crystal; symmetry; system; theory; remark; result; measured
strontium palladium germanide (SrPd2Ge2); I4/mmm, #139; -; DFT (r2SCAN); -; density of states within about 0.2 eV of the Fermi level 0.525 states/eV per atom; -
potassium tetrachloridoferrate(III); P2_1/c, #14; ISPIN = 1; DFT-PBEsol; doubtful: it relaxed to a cell whose proportions differ from the given one's by over 8%; energy relative to the ferromagnetic start 1842 meV per Fe atom; -
S2SeSn2Te; P3m1, #156; uniaxial [0001] strain of -1%; DFT (LDA); -; calculated band gap 0.00 eV; -
CSi3; R3, #146; -; DFT-PBE; -; formation energy 0.22 eV/atom; -
trigonal Se; P3221; -2% uniaxial strain along [0001]; PBE+D3(BJ); -; volume 24.3 Å³/atom; unstrained Se (P3121): volume 26.10 Å³/atom (diffraction)
BSi2Ta6; P-62m, #189; -; SevenNet-l3i5 (machine-learned potential); without LO-TO splitting; highest zone-center phonon 479 cm-1; -
kyawthuite (bismuth antimonate); C2/c, #15; -; DFT-PBEsol; -; calculated band gap 2.71 eV; -
ordered Ga0.5Al0.5Sb; C2/m, #12; -; SCAN; doubtful: the k-mesh, or the interpolation on it, may be too coarse; "density of states within about 0.2 eV of the Fermi level 0.339 states/eV per atom; mean Fermi velocity 9.943 10⁵ m/s"; -